At the DFT-LDA level, rutile SnO2 (space group P42/mnm) shows a theoretical bandgap energy of 0.7 eV. In experiments on it, the band gap is 3.6 eV (300 K, optical).